Simulation summary

Crystal & Symmetry & Case & Method & Remark & net magnetization [μ_B/atom] & expt. \\
\hline
CrAl & Cmcm & - & GGA-PBEsol & - & 0.31 & - \\
Co$_8$CrMo & #83 & - & r2SCAN meta-GGA & doubtful & 1.10 & - \\
ilmenite NiO$_3$Ti & #148 & -0.5% uniaxial strain along [0001] & rVV10+U+SOC & not the ground state & 0.40 & unstrained NiO3Ti (R-3): saturation moment per atom = 0.446 μB (in a saturating field, 1.5 K, pulsed-field magnetisation) \\
FeScF6 & R-3 & on the lattice of FeAuF6 & HSE06 hybrid DFT & - & 0.62 & - \\
Co$_3$Cu$_2$NiPt$_6$ & #12 & - & HSE06 hybrid DFT & - & 0.74 & - \\
Co$_2$SnZn & #225 & +1.6% biaxial strain in the (110) plane & HSE06 hybrid DFT & - & 0.85 & - \\
Co2IrZn & P4/mmm & - & HSE06 hybrid DFT & - & 1.17 & - \\
AlCr$_2$Fe & #47 & -2.4% biaxial strain in the (001) plane & optB88-vdW+SOC & - & 0.00 & - \\